First-principles data

According to MACE-MPA-0 (machine-learned potential), TiRh [Cmcm] has an E_f of -0.74 eV/atom. In the lab, TiRh (phase not stated) shows a formation enthalpy of -0.741 eV/atom (calorimetry at 1400 K, high-temperature mixing calorimetry).
At the r2SCAN level, hexagonal Co3Ni2Ag [P-6m2] shows an E_f of 0.15 eV/atom.
At the rev-vdW-DF2 level, trigonal Zr2TiSe6 [P-31m] shows an E_f of -1.28 eV/atom.
According to LDA, monoclinic NiCuS4 [C2/c] (remark: doubtful: it includes the strain energy of another functional's geometry) has an E_f of -0.28 eV/atom.
According to WC, hexagonal W4Mo3C7 [P-6m2] (remark: doubtful: it includes the strain energy of another functional's geometry) has an E_f of -0.25 eV/atom.
At the HSE06 level, tetragonal AgZnAsO4 [I-4] shows an E_f of -1.17 eV/atom.
At the HSE06 level, Mg3Zn2In [P4/mmm] (remark: doubtful: it includes the strain energy of another functional's geometry) shows an E_f of -0.07 eV/atom.
According to HSE06, orthorhombic uranium(V,VI) oxide [Cmmm] (remark: doubtful: it includes the strain energy of another functional's geometry) has an E_f of -3.44 eV/atom. In experiments on U3O8 (orthorhombic, Amm2), the formation enthalpy is -3574.8 kJ/mol (298 K).
At the HSE06 level, triclinic Ba8Zn3HgO12 [P1] shows an E_f of -2.20 eV/atom.
According to HSE06, LaPtAu3 [Imm2] has an E_f of -0.60 eV/atom.
According to PET-MAD-S 1.6 (machine-learned potential), tetragonal RbIn3 [I-4m2] has an E_f of -0.25 eV/atom.
At the r2SCAN level, tetragonal dysprosium orthovanadate [I4_1/amd] shows an E_f of -3.25 eV/atom.
According to r2SCAN+D4+SOC, a nanosheet of monoclinic In2Sb2Se3Te3 [C2/m] (1 ML) (remark: doubtful: it includes the strain energy of another functional's geometry) has an E_f of -0.28 eV/atom.
According to SevenNet-l3i5 (machine-learned potential), NbNi3 [Pmmn] has an E_f of -0.31 eV/atom. Measurements on NbNi3 (Pmmn) find a formation enthalpy of -130 kJ/mol (give or take 0.049, by calorimetry).
According to PBEsol, monoclinic BiAsTe3 [P2_1/m] has an E_f of -0.07 eV/atom.
According to OFR2, tetragonal MgMnAu2 [P4/mmm] (remark: doubtful: it includes the strain energy of another functional's geometry) has an E_f of -0.33 eV/atom.